{"formula": "Zr6GeSb2", "sg": "P-62m", "case": "(10-10) surface, 6.5 Å film", "xc": "DFT (PBEsol)", "calculated E_g [eV]": 0.0}
{"formula": "monoclinic Sc3SbSe2", "sg": "C2/c, no. 15", "xc": "r2SCAN+SOC", "calculated E_g [eV]": 0.0}
{"formula": "rhombohedral Ag3AuIn4O8", "sg": "R-3m, no. 166", "xc": "r2SCANh", "calculated E_g [eV]": 1.6}
{"formula": "orthorhombic MgScNi(001)", "sg": "Cmcm, no. 63", "case": "7.5 Å film", "xc": "HSE06 hybrid DFT", "calculated E_g [eV]": 0.0}
{"formula": "monoclinic HfZrTiTe6", "sg": "Cm, no. 8", "case": "nanosheet, 1 layer", "xc": "HSE06+D3(BJ)", "calculated E_g [eV]": 0.0}
{"formula": "tetragonal Sc2InAlN4(110)", "sg": "P4/mmm, no. 123", "case": "11.1 Å film", "xc": "HSE06 hybrid DFT", "calculated E_g [eV]": 1.5}
{"formula": "NaO2Cl", "sg": "C2/c", "xc": "HISS", "calculated E_g [eV]": 5.3}
{"formula": "La2Rh2Pd", "case": "film with its surfaces parallel to the (100) planes, about 9 Å thick (on the ordered crystal's own axes)", "xc": "HSE06 hybrid DFT", "calculated E_g [eV]": 0.0}
{"formula": "Ba3Zn2Ge4", "case": "film with its surfaces parallel to the (110) planes, about 8 Å thick (on the ordered crystal's own axes), with Mg for the outermost Zn", "xc": "HSE06 hybrid DFT", "calculated E_g [eV]": 0.0}
{"formula": "triclinic VNICl3", "sg": "P-1, no. 2", "case": "nanosheet, 1 layer", "xc": "HISS", "calculated E_g [eV]": 3.2}
{"formula": "tetragonal CoPt4Ni(110)", "sg": "P4/mmm, no. 123", "case": "7.7 Å film", "xc": "HSE06 hybrid DFT", "calculated E_g [eV]": 0.0}
{"formula": "tetragonal ScZr8(001)", "sg": "I4/mmm, no. 139", "case": "6.6 Å film", "xc": "DFT (PBEsol)", "calculated E_g [eV]": 0.0}
{"formula": "ScZrZn2", "sg": "Cmcm", "case": "(010) surface, 4.7 Å film", "xc": "HSE06 hybrid DFT", "calculated E_g [eV]": 0.0}
{"formula": "Mg2Eu", "case": "film with its surfaces parallel to the (10-10) planes, about 11 Å thick", "xc": "DFT (PBEsol)", "calculated E_g [eV]": 0.0}
{"formula": "monoclinic YFeF6(100)", "sg": "C2/m, no. 12", "case": "13.1 Å film", "xc": "SCAN+rVV10", "calculated E_g [eV]": 0.9}
{"formula": "NbS2", "sg": "Cmcm", "experiment": "NbS2 (phase not stated): band gap 0 eV (a metal, no gap)", "xc": "MS-PBEl", "calculated E_g [eV]": 0.0}
{"formula": "hexagonal Co5Al(10-10)", "sg": "P-62m, no. 189", "case": "11.2 Å film", "xc": "HSE06 hybrid DFT", "calculated E_g [eV]": 0.0}
{"formula": "monoclinic RuSbS", "sg": "P2_1, no. 4", "xc": "mBJ", "calculated E_g [eV]": 1.1}
{"formula": "orthorhombic La2OS2(010)", "sg": "Cmc2_1, no. 36", "case": "7.6 Å film", "xc": "PBEsol+D3", "calculated E_g [eV]": 2.0}
{"formula": "rhombohedral CsRb2Ag3As2", "sg": "R-3m, no. 166", "xc": "HSE06 hybrid DFT", "calculated E_g [eV]": 2.0}
{"formula": "orthorhombic silicon monotelluride (SiTe)", "sg": "Cmc2_1, no. 36", "case": "nanosheet, 3 layers", "experiment": "bulk SiTe (amorphous): optical gap 1.24 eV (mobility edge to mobility edge transition, pump-probe reflectivity)", "xc": "HSE06+D3", "calculated E_g [eV]": 1.1}
{"formula": "monoclinic Au3In2Bi2", "sg": "C2/m, no. 12", "xc": "HSE12s", "calculated E_g [eV]": 0.0}
{"formula": "orthorhombic KInS(001)", "sg": "Cmcm, no. 63", "case": "6.0 Å film", "xc": "HSE06 hybrid DFT", "calculated E_g [eV]": 2.1}
{"formula": "orthorhombic CrIr(100)", "sg": "Pmma, no. 51", "case": "10.4 Å film", "xc": "DFT (PBEsol)", "calculated E_g [eV]": 0.0}
{"formula": "orthorhombic Ru4Ni", "sg": "Immm, no. 71", "xc": "v2-sregTM", "calculated E_g [eV]": 0.0}
{"formula": "In3GaAs4", "sg": "Amm2", "experiment": "In0.75Ga0.25As (alloy, F-43m): band gap 0.57 eV (12 K, band-to-band photoluminescence peak)", "xc": "DFT (PBEsol)", "calculated E_g [eV]": 0.0}
{"formula": "orthorhombic La4As2TeS(110)", "sg": "Imma, no. 74", "case": "12.2 Å film", "xc": "HSE06 hybrid DFT", "calculated E_g [eV]": 0.0}
{"formula": "trigonal CsCrVCl6", "sg": "P312, no. 149", "xc": "HSE06 hybrid DFT", "calculated E_g [eV]": 2.1}
{"formula": "LiFePb2O6", "case": "(010) film, about 8 Å thick (on the ordered crystal's own axes), with Hf for the outermost Pb", "xc": "PBEsol+DMFT", "calculated E_g [eV]": 0.0}
{"formula": "orthorhombic VNi5(100)", "sg": "Cmmm, no. 65", "case": "5.2 Å film", "xc": "DFT (PBEsol)", "calculated E_g [eV]": 0.0}
{"formula": "tetragonal SnGe4(101)", "sg": "I4_1/a, no. 88", "case": "9.9 Å film, hydrogen-capped", "xc": "HSE06 hybrid DFT", "calculated E_g [eV]": 1.5}
{"formula": "monoclinic Ca3YZr2N6(010)", "sg": "C2/m, no. 12", "case": "15.1 Å film", "xc": "HISS", "calculated E_g [eV]": 0.0}